DFT results

compound & space group & theory & emission energy Eem of Mn²⁺ [eV] \\
\hline
CaO6SnTe & P-31c & a hybrid's calculation of manganese's light (HSE06 ΔSCF on r²SCAN+U's structure, scaled to measurement) & 2.47 \\